Compound & Symmetry & Case & Functional & Remark & Result & lab value \\
\hline
InBPAs & Pmm2 & - & GGA-PBEsol & - & volume per atom 18.7 A^3/atom & - \\
vanadium zinc aluminum carbide (V₄ZnAlC₂) & P-6m2 & - & GGA-PBEsol & without LO-TO splitting & highest-frequency Γ mode without LO–TO splitting 736 cm-1 & - \\
γ-TiCu & P4/nmm & -1.2% biaxial strain in the (100) plane & GAM & - & volume per atom 14.7 A^3/atom & unstrained TiCu (P4/nmm): volume 14.22 Å³/atom (diffraction) \\
LuCoIrGe2 & I-4m2 & - & HSE & - & volume per atom 16.2 A^3/atom & - \\
SrAs2O6 & P-31m & on the lattice of HgAs2O6 & GLLB-SC & - & calculated electronic band gap 6.16 eV & - \\
Al₃BSb₄ & Amm2 & - & HSE & - & calculated electronic band gap 0.41 eV & - \\
intermetallic Sr₂Ir₃Ag & R-3m & - & r²SCAN & - & volume per atom 19.8 A^3/atom & - \\
intermetallic BaCu₂ & Fd-3m & - & HSE & - & density of states within about 0.2 eV of the Fermi energy 0.246 states/eV per atom & - \\
hexagonal-diamond Ge & P63/mmc & -2% uniaxial strain along [1-100] & HSE & - & calculated electronic band gap 0.33 eV & - \\
ordered Mg₀.₅Zn₀.₅Se & P3m1 & uniaxial [0001] strain of -2% & r²SCAN & - & mean transverse normal strain 0.568 % & - \\
Cs2VMnF6 & Fm-3m & on the lattice of Rb2VMnF6 & PBEsol+U & - & lowest Γ-point phonon frequency excluding acoustic modes (imaginary reported as negative) 85.38 cm-1 & - \\
intermetallic ZnLa₂ & C2/c & - & GGA-PBEsol & - & mass density 6.901 g/cc; average nearest-neighbor distance ⟨dNN⟩ 3.153 Å; lattice parameter along the a axis 9.774 Å; unit-cell parameter b 6.541 Å; c 6.356 Å; cell angle beta (conventional cell) 125.6 ° & - \\